{"formula": "Ga(IO3)3", "sg": "P63", "xc": "HSE06 hybrid DFT", "calculated smallest direct band-gap energy E_g,dir [eV]": 4.96, "experimental value": "band gap = 3.94 eV (powder, optical measurement)"}
{"formula": "ScNbNi6", "sg": "P63/mmc", "xc": "r2SCAN meta-GGA", "bulk modulus B [GPa]": 197}
{"formula": "O15 Sr1 V10", "sg": "Cmce, #64", "case": "(101) slab", "xc": "r2SCAN+U", "E_ad of NH3 on a metal(loid) cation [eV]": -1.52}
{"formula": "Be1 Te3 Zn2", "sg": "Cc, #9", "xc": "r2SCAN+rVV10", "shear modulus G [GPa]": 30, "Young modulus [GPa]": 76}
{"formula": "ordered Mg0.75Hg0.25Te", "sg": "P-43m, #215", "xc": "G0W0 from r2SCAN", "calculated E_g^G₀W₀ [eV]": 2.49}
{"formula": "wurtzite HgTe", "xc": "HSE06+D3", "calculated smallest direct band-gap energy E_g,dir [eV]": 0.09, "calculated band gap including spin-orbit coupling [eV]": 0.00, "ρ [g/cm³]": 8.14, "decomposition energy ΔE_d (compound minus competing phases) [meV atom⁻¹]": 8, "experimental value": "HgTe (zincblende, F-43m): band gap = 0.0 eV (298 K, zero-gap, direct), density = 8.076 g/cm³ (300 K)"}
{"formula": "Li3 O6 Sb1 Zn2", "sg": "C2/m, #12", "xc": "DD-r2SCANH with spin-orbit coupling", "offset of the lowest direct gap above the band gap computed with DD-r²SCANH [eV]": 0.17}
{"formula": "Al2 Pd13", "sg": "P-1, #2", "case": "(1-21) slab", "xc": "GGA-PBEsol", "work function [eV]": 5.18}
{"formula": "K2NiF4-type Ba2SnO4", "case": "(001) slab", "xc": "r2SCAN meta-GGA", "EA (semi-local DFT) [eV]": 0.59, "ionization potential (semilocal DFT) [eV]": 4.02}
{"formula": "ordered Mg0.4Cd0.2Zn0.4Se", "sg": "I-4m2, #119", "xc": "an optimally tuned hybrid with spin-orbit coupling", "calculated electronic band gap [eV]": 3.02}
{"formula": "Al1 Ba3 Sb3", "sg": "Cmce, #64", "case": "(001) slab", "xc": "r2SCAN meta-GGA", "ionisation energy [eV]": 3.30}
{"formula": "Ba1 N2 Si1", "sg": "Cmce, #64", "xc": "r2SCAN+U ΔSCF, scaled to measurement", "estimated lowest 4f→5d absorption energy of Ce³⁺ [eV]": 3.12}